Compound & Symmetry & System & Theory & Calculated energy band gap [eV] & lab value \\
\hline
MgSiO3 & Ibam & +1.12% shear strain between [001] and [010] & evGW0@r²SCAN & 7.61 & unstrained MgSiO3 (enstatite, Pbca): band gap 8.8 eV (300 K, normal-incidence specular reflectance) \\
BaIn2O4 & I41/amd & constrained to the BaAu2O4 lattice & HISS+SOC & 4.03 & unstrained BaIn2O4 (monoclinic, P21/c): band gap 2.8 eV (powder, diffuse reflectance) \\
InGaAsSb & P4mm & - & HISS+SOC & 0.00 & - \\
Cu4AlSn & F-43m & - & LDA & 0.00 & - \\
YSc2AlN4 & R-3m & under biaxial strain of +1.6% in the (10-10) plane, other dimensions fixed & r²SCAN & 0.63 & - \\
MgCu2In2S5 & Cm & - & HSE03 & 1.09 & - \\
Ba2AlNbO6 & Fm-3m & uniaxially strained by +2.4% along [111], zero transverse strain & GLLB-SC & 5.27 & - \\
Mg2Be3S2Se3 & R3m & - & HISS & 3.56 & - \\